Computed values

Rh6NiAl5 (space group Cmmm); SevenNet-l3i5 (machine-learned potential); bulk modulus K 204 GPa
Sn3Au3CuIn2 (space group #156); N12 (remark: doubtful: it includes the strain energy of another functional's geometry); heat of formation -0.09 eV/atom
Sn3Ge4C (11-20) (space group #156), 8.1 Å thick film; DFT-PBEsol; electronic DOS in a window of about ±0.2 eV centered on the Fermi energy 0.349 states/eV per atom
Pd7YSi2 (space group #139); DFT-r2SCAN; atomic volume 16.0 Å^3/atom
FeAu4 (space group I4/mmm), (001) surface, 9.9 Å film; DFT-r2SCAN; electronic DOS in a window of about ±0.2 eV centered on the Fermi energy 0.412 states/eV per atom; spin polarization P close to the Fermi level -37.90 %; maximum atom-resolved spin moment 3.314 Bohr magnetons
Zn2Rh3MgO8 (space group #166), V_O⁰ defect (next to 1 Mg, 2 Rh and 1 Zn), supercell size: 28 atoms, reference: pure elements; DFT-r2SCAN; formation energy 3.90 eV
VCaB4 (space group #191), v_B⁰ defect, supercell size: 24 atoms, reference: pure elements; SOGGA; formation energy 3.04 eV
CuTaGe (001) (space group #62), 3.7 Å thick film; DFT-PBEsol; workfunction 4.24 eV
IrFeB (space group #43), V_B⁰ defect, 24-atom supercell; DFT-HSE06; electronic DOS in a window of about ±0.4 eV centered on the Fermi energy 0.283 states/eV per atom; spin polarization P close to the Fermi level -37.26 %; net spin magnetization integrated over the cell 25.88 Bohr magnetons; maximum atom-resolved spin moment 3.378 Bohr magnetons
Y5Bi4S (space group I4/m), (001) surface, 9.2 Å film; DFT-r2SCAN; average nearest-neighbor distance 2.979 angstrom; geometric slab thickness excluding atomic radii 6.627 angstrom; shortest nearest-neighbor distance 2.783 angstrom
Sc2Sb2S3Te3 (space group Pm); r2SCAN+D3(BJ) (remark: doubtful: the gap is so narrow that the bands may be inverted); me* 0.49 mₑ
SnPbMgSe3 (space group #156); DFT-PBEsol; softest optical mode frequency at q = 0 (negative if unstable) 55.74 cm⁻¹
YCaPS (space group #160); DFT-r2SCAN; modulus of rigidity (Hill average) 50.15 GPa; aggregate Young's modulus Y (VRH) 121.6 GPa; elastic constant C11 138.7 GPa; elastic constant C12 35.80 GPa; elastic constant C13 40.57 GPa; elastic constant C33 123.6 GPa
Al2B3P4As (space group #160); DFT-r2SCAN; a-axis lattice constant 3.495 angstrom; unit cell dimension c 43.91 angstrom; ρ 3.059 g/cm^3; average nearest-neighbor distance 2.089 angstrom; shortest nearest-neighbor distance 1.956 angstrom
SrGeV2O8 (100) (space group #12), 8.4 Å thick film; DFT-r2SCAN; surface energy γ 1.89 J/m²
CaRbH2F (space group #123), Sb_Ca defect, 1-in-6 replacement; DFT (LDA) (remark: doubtful: it includes the strain energy of another functional's geometry); energy of substitution 4.51 eV
2H-AlCuO2, Co_Cu defect, 1-in-8 replacement; DFT-HSE06; computed widest DOS gap near the Fermi level EF 2.464 eV; computed energy of the lowest unoccupied state relative to the highest occupied state 2.464 eV; net spin magnetization integrated over the cell 2 Bohr magnetons; maximum atom-resolved spin moment 2.053 Bohr magnetons
δ′-Ti2N, Al_Ti defect, 1-in-20 replacement; SevenNet-0 (machine-learned potential); energy of substitution 1.36 eV
Ni4PtFe3 (space group #2); DFT-HSE06; electronic DOS in a window of about ±0.4 eV centered on the Fermi energy 0.291 states/eV per atom; spin polarization P close to the Fermi level -28.81 %; maximum atom-resolved spin moment 3.381 Bohr magnetons
La3Sr3Na3O2F16 (space group #1), close dopant pair; DFT-HSE06; computed widest DOS gap near the Fermi level EF 5.983 eV; computed energy of the lowest unoccupied state relative to the highest occupied state 5.983 eV; pair interaction energy E_int (negative values indicate attraction) -1.704 eV
HgCu2SiSSe3 (010) (space group #8), 12.0 Å thick film; DFT-PBEsol; surface energy γ 0.48 J/m²
AlGa2N3 (space group #115); DD-RSH-CAM; computed widest DOS gap near the Fermi level EF 4.336 eV; computed energy of the lowest unoccupied state relative to the highest occupied state 4.336 eV [experiment: AlGa2N3 (alloy, P63mc): band gap = 4.09 eV (film, photoluminescence peak)]
Sn2Mo2S5Se3 (space group Cm); r2SCAN+D3(BJ); atomic volume 22.0 Å^3/atom
RbAlS2 (space group C2/c); DFT-r2SCAN; atomic volume 28.5 Å^3/atom